First-principles data

At the PET-OMat-S (machine-learned potential) level, Pb2IrRhN2 (Pmmm) shows a volume of 19 Å³ per atom.
According to HSE06, BiCsF6K (P3m1, No. 156) has a volume of 20 Å³ per atom.
At the rVV10 level, Se6Ti2Zr (R-3, No. 148) shows a volume of 24 Å³ per atom.
At the r²SCAN level, AlBIn2Sb4 (Amm2, No. 38) shows a volume of 29 Å³ per atom.
According to PBEsol+D3(BJ), GeN4Si2 (Fd-3m, No. 227) has a volume of 9 Å³ per atom.
At the OFR2 level, Au2SbSc (P4/mmm, No. 123) shows a volume of 19 Å³ per atom.
According to HSE06, P2ScY2Zr (Immm, No. 71) ((001) plane strained biaxially by -0.8%) has a volume of 21 Å³ per atom.
At the rVV10 level, SeTa2 (P4/nmm, No. 129) ((001) plane strained biaxially by +1%) shows a volume of 20 Å³ per atom. Experiment gives unstrained SeTa2 (P4/nmm) a volume of 18.67 Å³/atom (diffraction).